GLLB-SC run on Sr2AsBr in No. 166 finished: computed minimum direct energy gap = 3.212 eV
EAM (force field) run on A15 AuZr3 in No. 223 finished: V/N = 23.0 Å3/atom; vs experiment: volume 20.64 Å³/atom (diffraction)
r2SCAN run on B2 YMg in No. 221, +0.8% axial strain in the [110] direction finished: density of states within about 0.2 eV of the Fermi energy = 1.120 states/eV per atom, average v_F = 3.415 10⁵ m/s, strain-induced change in total energy = 0.354 meV atom⁻¹, axial stress under uniaxial loading (tensile positive) = 0.529 GPa
PBEsol run on ordered Sr0.5Ca0.5S in No. 123 finished: Voigt–Reuss–Hill shear modulus = 37.47 GPa, isotropic Young's modulus in the Voigt–Reuss–Hill (VRH) scheme = 92.17 GPa, highest Γ-point phonon frequency of the simulation cell = 251.7 cm^-1, excess enthalpy over a mechanical mixture of Fm-3m CaS and Fm-3m SrS = 30.07 meV atom⁻¹, Hill-averaged Poisson ratio = 0.230, aggregate compressional wave velocity V_P = 5.754 km s⁻¹
PBEsol run on antiperovskite CdNi3C finished: density of states within about 0.2 eV of the Fermi energy = 0.816 states/eV per atom, direction-averaged Drude plasma frequency = 3.438 eV, bulk resistivity × MFP, directional mean = 11.65 10⁻¹⁶ Ω m²
WC run on ZrSiC2 in No. 156 finished: hole effective mass (harmonic mean over directions) = 0.362 m0
PBEsol run on hexagonal zinc telluride in No. 186, at 6 GPa finished: computed band-gap energy = 1.64 eV; vs experiment: ZnTe (P63mc): band gap 2.3 eV (nanostructure, micro-photoluminescence of single nanowires at room temperature)
PBEsol run on T2-Al2MgC2, +0.8% biaxial strain parallel to (11-20) finished: relative change in the (11-20) interplanar spacing = -0.323 %
PBEsol run on AlB2-type titanium diboride, at 2.5 GPa finished: cell parameter a = 3.011 Å, c lattice constant = 3.174 Å, mass density = 4.632 g cm⁻³, average nearest-neighbor distance = 1.943 Å, shortest Ti–X distance (X in the first shell) = 2.354 Å, longest center-to-vertex distance in the Ti coordination polyhedron = 2.354 Å; vs experiment: TiB2 (AlB2 type, P6/mmm) at ambient pressure: density 4.52 g/cm³ (X-ray density); TiB2 (hexagonal, P6/mmm) at ambient pressure: a = 3.03, c = 3.22 Å
PBE0 run on NaHF2 in R-3m, at 2 GPa finished: computed band-gap energy = 10.14 eV
LDA run on ordered AlSb0.75As0.25 in No. 215 finished: V/N = 26.8 Å3/atom
GW (G0W0@PBEsol) run on cubic zinc sulphide, at 12 GPa finished: computed minimum direct energy gap = 3.904 eV; vs experiment: ZnS (cubic, F-43m) at ambient pressure: band gap 3.8 eV (single crystal)
PBEsol run on lime (CaO), at 20 GPa finished: cell parameter a = 4.566 Å, mass density = 3.912 g cm⁻³, average nearest-neighbor distance = 2.283 Å, shortest O–X distance (X in the first shell) = 2.283 Å, longest center-to-vertex distance in the O coordination polyhedron = 2.283 Å, volume change = -12.17 %; vs experiment: CaO (cubic, Fm-3m) at ambient pressure: density 3300 kg/m³ (293 K); CaO (lime, cubic, Fm-3m) at ambient pressure: a = 4.799 Å
LDA run on Zn2CdSe3 in No. 119 finished: formation energy per atom = -0.62 eV atom⁻¹
PBEsol run on magnesium aluminum oxide spinel in No. 227 finished: minimum optical phonon frequency ω_min at the Γ point (imaginary modes negative) = 254.3 cm^-1, mean phonon thermal conductivity κ_ph at a temperature of 300 K = 34.41 W/m-K, isotopically pure lattice thermal conductivity κ_pure at 300 K, averaged over x, y and z = 34.83 W/m-K; vs experiment: thermal conductivity 15 W/(m K) (ceramic)
PBEsol run on AlB3N4 in No. 115 finished: bulk modulus B = 321 GPa
r2SCAN run on γ-vanadium dihydride in No. 225, -0.5% biaxial strain parallel to (001) finished: density of states within about 0.2 eV of the Fermi energy = 0.456 states/eV per atom, average v_F = 3.561 10⁵ m/s, direction-averaged Drude plasma frequency = 5.168 eV, ab-plane unscreened plasma frequency = 5.130 eV, unscreened plasma frequency along c = 5.242 eV, bulk resistivity × MFP, directional mean = 7.068 10⁻¹⁶ Ω m²
PBE run on zinc-blende gallium(III) phosphide, +0.75% biaxial strain parallel to (001) finished: hole effective mass (harmonic mean over directions) = 0.208 m0; vs experiment: unstrained GaP (sphalerite, F-43m): hole mass 0.67 m_e
LDA run on cadmium(II) chloride (CdCl2) in No. 166, +2.4% biaxial strain parallel to (0001) finished: computed minimum direct energy gap = 3.047 eV; vs experiment: unstrained CdCl2 (R-3m): band gap 6.4 eV (single crystal, near-normal-incidence reflectance)
PBEsol run on rock-salt SrTe in Fm-3m finished: mean phonon thermal conductivity κ_ph at a temperature of 300 K = 9.225 W/m-K, isotopically pure lattice thermal conductivity κ_pure at 300 K, averaged over x, y and z = 9.520 W/m-K
GW (G0W0@PBE) run on GaBP2 in No. 115, at 1.5 GPa finished: computed band-gap energy = 1.07 eV
GLLB-SC run on InGa2AlAs4 in P-4m2, on the lattice of InGa2AlP4 (remark: doubtful) finished: CBM effective mass = 0.33 m0
PBE run on rock-salt SrO in Fm-3m, -1% biaxial strain in the (001) plane finished: V/N = 17.4 Å3/atom; vs experiment: unstrained SrO (Fm-3m): volume 17.01 Å³/atom (diffraction)
PBEsol run on fcc calcium finished: aggregate compressional wave velocity V_P = 4.215 km s⁻¹, transverse sound velocity v_t of the polycrystalline aggregate = 2.253 km s⁻¹, elastic-constant Debye temperature T_D = 218.0 K; vs experiment: longitudinal speed of sound 4.39 km/s, transverse speed of sound 2.49 km/s, Debye temperature 230 K (compiled low-temperature limit)
PET-OMAD-S (machine-learned potential) run on AlB2-type vanadium diboride in No. 191 (remark: without LO-TO splitting) finished: highest optical phonon frequency at Γ = 932 cm^-1
PBE run on griceite (lithium fluoride), +1% axial strain in the [001] direction (remark: doubtful) finished: hole effective mass (harmonic mean over directions) = 2.352 m0
r2SCAN run on RbO3Cl in No. 160, cell parameters taken from RbO3Br finished: average nearest-neighbor distance = 1.813 Å, average of the 3 shortest interatomic distances from the Cl site = 1.494 Å
revPBE run on Ti4CN3 in Pm-3m finished: density of states within about 0.2 eV of the Fermi energy = 0.375 states/eV per atom
GLLB-SC run on zinc-blende boron nitride finished: computed band-gap energy = 6.62 eV; vs experiment: band gap 6.4 eV (zincblende, 300 K, indirect)
AM05 run on SnHfS4 in No. 82 finished: hole effective mass (harmonic mean over directions) = 1.156 m0
PBEsol run on antifluorite magnesium silicide, -0.8% axial strain in the [111] direction finished: V/N = 21.0 Å3/atom; vs experiment: unstrained Mg2Si (Fm-3m): volume 21.34 Å³/atom (diffraction)
r2SCAN run on PtRhRu2 in No. 99 finished: bulk resistivity × MFP, directional mean = 4.546 10⁻¹⁶ Ω m², (ρλ)_ab = 3.897 10⁻¹⁶ Ω m², ρλ along the c-axis = 6.816 10⁻¹⁶ Ω m², Hill-averaged Poisson ratio = 0.262, aggregate compressional wave velocity V_P = 5.981 km s⁻¹, transverse sound velocity v_t of the polycrystalline aggregate = 3.395 km s⁻¹